Simulation summary

Task: estimate the rMS-RPBEl result for orthorhombic NbW (space group Cmme, No. 67).
Answer: calculated band gap 0.0 eV

Task: estimate the r2SCAN+rVV10 result for monoclinic MgWS4 (space group C2/c, No. 15) (remark: without LO-TO splitting).
Answer: highest-frequency Γ mode without LO–TO splitting 485 cm-1

Task: estimate the DFT (r2SCAN) result for triclinic CaMgTl2BrCl5 (space group P1, No. 1) (pressure: 2 GPa).
Answer: low-frequency dielectric constant 13

Q: What does DFT (PBEsol) give for orthorhombic NaLiCa2AsP (space group Pmm2, No. 25) ((1,1) superlattice) (remark: doubtful)?
A: The hole effective mass m_h* harmonically averaged over directions is 2.575 m₀.

Task: estimate the rVV10 result for monoclinic VPb2Br6 (space group C2/m, No. 12) (remark: without LO-TO splitting).
Answer: highest-frequency Γ mode without LO–TO splitting 211 cm-1

Task: estimate the DFT (r2SCAN) result for orthorhombic VW2NbSi4 (space group Pmm2, No. 25).
Answer: density 8.797 g/cm^3, average nearest-neighbor distance 2.517 Å, lattice constant a 3.153 Å, lattice parameter b 7.388 Å, lattice constant c 5.055 Å and average distance from the V site to its 12 nearest neighbors 2.765 Å

Task: estimate the PBEsol+D3(BJ) result for Zn2SnGeN4 (space group I-4).
Answer: m_e* 0.11 m₀

Q: What does DFT (PBEsol) give for orthorhombic Ag2InSn (space group Amm2, No. 38)?
A: The ΔH_f is 0.0 eV per atom.

Q: What does hybrid DFT (HSE06) give for rhombohedral KLu2NbO6 (space group R3, No. 146)?
A: The lowest zone-center optical phonon frequency (negative if imaginary) is 96.90 cm-1.

Q: What does vdW-DF-cx give for trigonal Na2La2SSe3 (space group P3m1, No. 156)?
A: The hole effective mass m_h* harmonically averaged over directions is 0.787 m₀.

Q: What does DFT (r2SCAN) give for trigonal ZrTa2Rh9 (space group P-3m1, No. 164) (uniaxially strained by -1% along [11-20])?
A: The lowest zone-center optical phonon frequency (negative if imaginary) is 97.41 cm-1.

Q: What does r2SCAN+D3(BJ)-ATM give for RuZnGaAl (space group F-43m)?
A: The density of states N(E) averaged over approximately E_F ± 0.2 eV is 0.470 states/eV per atom and the average v_F is 6.188 10⁵ m/s.

Q: What does AM05 give for tetragonal Ti2Ir (space group I4/mcm, No. 140)?
A: The density of states N(E) averaged over approximately E_F ± 0.2 eV is 1.401 states/eV per atom.

Measurements on Ni5Al3 (Cmmm) find a Young's modulus of 196 GPa.
Q: What does PET-OMAD-S (machine-learned potential) give for Ni5Al3 (space group Cmmm)?
A: The shear modulus (VRH average) is 88.78 GPa, the VRH Young's modulus is 227.3 GPa, the Voigt-Reuss-Hill Poisson ratio ν_VRH is 0.280, the longitudinal wave velocity of the polycrystalline aggregate is 6.506 km s⁻¹, the speed of sound (shear waves, polycrystal) is 3.596 km s⁻¹ and the Debye temperature (elastic) is 531.3 K.

Task: estimate the DFT-LDA result for monoclinic Cd2Hg3STe4 (space group Cm, No. 8) (uniaxially strained by -1.6% along [010]).
Answer: volume per atom 32 Å³ per atom

Task: estimate the hybrid DFT (HSE06) result for trigonal Na3AgLi2Sb2 (space group P3m1, No. 156).
Answer: calculated band gap 0.7 eV

Task: estimate the DFT (PBEsol) result for hexagonal EuAgBi (space group P63mc, No. 186).
Answer: ΔH_f -0.6 eV per atom

Q: What does DFT (PBEsol) give for orthorhombic BeCdO2 (space group Pmn21, No. 31)?
A: The calculated minimum direct band gap is 1.313 eV.

Task: estimate the vdW-DF-cx result for YAu5 (space group P6/mmm).
Answer: density of states N(E) averaged over approximately E_F ± 0.2 eV 0.417 states/eV per atom

Q: What does MS1 give for cubic ZrRu3B (space group Pm-3m, No. 221)?
A: The ΔH_f is -0.5 eV per atom.

Task: estimate the DFT (r2SCAN) result for monoclinic Bi2Ge2O7 (space group C2/m, No. 12) (pressure: 12 GPa).
Answer: low-frequency dielectric constant 22

Q: What does hybrid DFT (HSE06) give for rhombohedral Zn2STe (space group R3m, No. 160) (remark: without LO-TO splitting)?
A: The highest-frequency Γ mode without LO–TO splitting is 324 cm-1.

In experiments on TeO3 (R-3c) at ambient pressure, a = 4.901, c = 13.03 Å (powder X-ray diffraction) and the density is 5.07 g/cm³.
Q: What does DFT (r2SCAN) give for β-TeO3 (pressure: 4 GPa)?
A: The lattice constant a is 4.856 Å, the lattice constant c is 13.04 Å, the density is 6.574 g/cm^3, the average nearest-neighbor distance is 1.906 Å, the d_min(Te–first shell) is 1.906 Å and the longest Te bond length in the first coordination shell is 1.906 Å.

Q: What does DFT (PBEsol) give for tetragonal SnSiO4 (space group I-4, No. 82)?
A: The volume per atom is 18 Å³ per atom.